DFT results

ordered Hg0.4Zn0.6S, (11-20) surface slab, approximately 8 Å thick, indexed in the ordered unit cell, with Te on the outermost S sites | r2SCAN+rVV10 | E_vac − E_CBM 3.90 eV
In2GaAl3N6 (space group Cm), Ge substituting for Al (site 1 of 3), 1 in 9 | GGA-PBE | cell parameter a 12.19 Å | b-axis length 3.278 Å | unit-cell edge length c 7.829 Å | mean distance between the dopant and its 4 nearest neighbours 1.919 Å | relative change in volume per atom 1.136 %
orthorhombic tridymite (SiO2) (space group C222_1), (110) facet, film thickness 4.4 Å | HSE06@PBE | theoretical lowest direct band-gap energy E_dir 7.307 eV; vs experiment: bulk SiO2 (P42/mnm): optical gap 8.75 eV (single crystal, 290 K, optical absorption threshold)
WGeSi (space group I4mm) | GGA-PBE | average volume per atom 14.6 Å^3/atom
monoclinic ordered Zr0.8Ti0.2C (space group C2/m), (100) facet, film thickness 4.7 Å | GGA-PBE | electron work function 3.71 eV
Al2AsSb (space group R3m), (11-20) surface, 6.3 Å film | HSE | E_vac − E_CBM 4.82 eV
hexagonal WN (space group P6_3mc), (10-10) facet, film thickness 5.1 Å | GGA-PBE | surface energy 1.04 J/m2
PtNiSi2 (space group Pmc21), neutral Si-on-Ni antisite, 32-atom cell, from the pure elements | GGA-PBEsol | E_f 3.05 eV
cubic Ba2ZrSnO6 (space group Fm-3m) | HSEsol | theoretical energy band gap 5.29 eV; vs experiment: BaZr0.5Sn0.5O3 (alloy, Pm-3m): band gap 4.2 eV (UV-vis diffuse reflectance at room temperature)
monoclinic ZrSn2S6 (space group C2/m) | MACE-MPA-0+D3(BJ) (machine-learned potential) | average volume per atom 22.2 Å^3/atom
Zr2InC MAX phase (space group P63/mmc), neutral C interstitial, 32-atom cell, from the pure elements | PET-OMat-S (machine-learned potential) | E_f 1.91 eV
rhombohedral ordered In0.5GaAl0.5O3 (space group R3), Ti dopant on an In site (Ti_In), on 1 of 4 sublattice sites | GGA-PBEsol | cell parameter a 5.056 Å | unit-cell edge length c 13.55 Å | mean distance between the dopant and its 6 nearest neighbours 2.059 Å | relative change in volume per atom -0.765 %
monoclinic ordered In0.5Ga0.5Se0.5Te0.5 (space group Cm), 2D form, 2 layers thick | PBE+D3(BJ) | ionization potential (IP) 5.16 eV
tetragonal Ru2Pt2NiAl5 (space group P4mm) | GGA-PBEsol (remark: doubtful: it includes the strain energy of another functional's geometry) | formation energy from the elements -0.78 eV per atom
monoclinic GeSiC (space group C2/m), Ga dopant on a Si site (Ga_Si), dopant: Ga, 12.5% | GGA-PBEsol | DOS near EF (about ±0.4 eV) 0.102 states/eV per atom
Si2CGe (space group P3m1) | r²SCAN | DOS near EF (about ±0.4 eV) 0.181 states/eV per atom
hexagonal HfC (space group P6_3/mmc), Al dopant on a Hf site (Al_Hf), on 1 of 16 sublattice sites | MACE-MPA-0 (machine-learned potential) | substitution energy E_sub 2.57 eV
orthorhombic Li4AgCl3Br2 (space group Immm) | GGA-PBEsol | average volume per atom 18.7 Å^3/atom
triclinic ordered Sb2Se0.5STe1.5 (space group P1) | DFT-LDA (remark: doubtful: it includes the strain energy of another functional's geometry) | energy of mixing ΔE_mix (reference states: Sb4S3Te3 and Sb4Se3Te3, both in space group P1) 0.408 meV/atom
θ-Al2O3 (space group C2/m), (100) surface, 5.7 Å film | GGA-PBEsol | theoretical lowest direct band-gap energy E_dir 4.317 eV; vs experiment: bulk Al2O3 (R-3c): band gap 8.8 eV
HfSeTe (space group P3m1), sheet, 1 layer | rev-vdW-DF2 | cleavage energy 0.34 J/m2
trigonal Ti6VW3Si6 (space group P312) | r²SCAN | theoretical energy band gap 0.00 eV
Si3CGe2 (space group Imm2), Ga substituting for Si (next to 2 C), under +1.6% of biaxial strain in the (001) plane (on the ordered crystal's own axes), 16.7% Ga | GGA-PBEsol | cell parameter a 3.657 Å | b-axis length 11.12 Å | unit-cell edge length c 5.196 Å | mean distance between the dopant and its 2 nearest neighbours 2.234 Å | relative change in volume per atom 1.993 %
LiFeP (space group P4/nmm) | GGA-PBEsol | cell parameter a 3.659 Å | unit-cell edge length c 5.864 Å; vs experiment: a = 3.696 Å (single crystal)